MgIr₃ (#44), at p = 12 GPa by HISS+SOC → average volume per atom 13.5 Å^3/atom
RbAuSe₂O₈ (#2) by SevenNet-0 (machine-learned potential) → average volume per atom 18.0 Å^3/atom; vs experiment: RbAuSe2O8 (C2/m): volume = 15.55 Å³/atom (diffraction)
lanthanum disilicate (#12) by r2SCAN+D3(BJ)-ATM → average volume per atom 14.6 Å^3/atom; vs experiment: La2Si2O7 (P-1): volume = 13.17 Å³/atom (diffraction)
ordered In₀.₆Ga₀.₂Al₀.₂N (#160), (101̄0) biaxial strain, ε = -3% by B3LYP → average volume per atom 13.5 Å^3/atom
VIr₃ (#59) by r²SCAN → average volume per atom 13.8 Å^3/atom; vs experiment: VIr3 (Pm-3m): volume = 13.85 Å³/atom (diffraction)
InGaAlN₃ (#36) by PET-MAD-S 1.6 (machine-learned potential) → average volume per atom 12.3 Å^3/atom
Ge2MgS2Te (P3m1) by HSE06 → average volume per atom 22.7 Å^3/atom
Cs2AgAuTe2 (P-6m2), -0.5% uniaxial strain along [0001] by GGA-PBEsol → average volume per atom 35.6 Å^3/atom
rhombohedral graphite (carbon) (#166), (0001) biaxial strain, ε = -2.4% by LDA → average volume per atom 8.2 Å^3/atom; vs experiment: unstrained C (R-3m): volume = 8.74 Å³/atom (diffraction)
La₂Zr₂O₅Te₂ (#139), at p = 9 GPa by GGA-PBEsol → average volume per atom 18.3 Å^3/atom
TaTi2N3 (Amm2) by HSE06 → average volume per atom 10.0 Å^3/atom
Zr₂TiRh₃ (#123) by LDA → average volume per atom 15.8 Å^3/atom